Simulation summary

chalcopyrite copper aluminum diselenide [I-42d, tetragonal]
functional: PET-OMat-S (machine-learned potential)
volume: 22.2 Å³/atom
lab value: volume 21.54 Å³/atom (diffraction)

cubic rubidium hexaiodostannate, (001) plane strained biaxially by +2.4%
functional: HSE06
calculated band gap: 0.91 eV

SrLi4S2Br2 [P4/mmm, tetragonal]
functional: PBE
volume: 23.9 Å³/atom

Ga3NPSb [P3m1, trigonal]
functional: WC
remark: doubtful: it includes the strain energy of another functional's geometry
formation energy: 0.01 eV/atom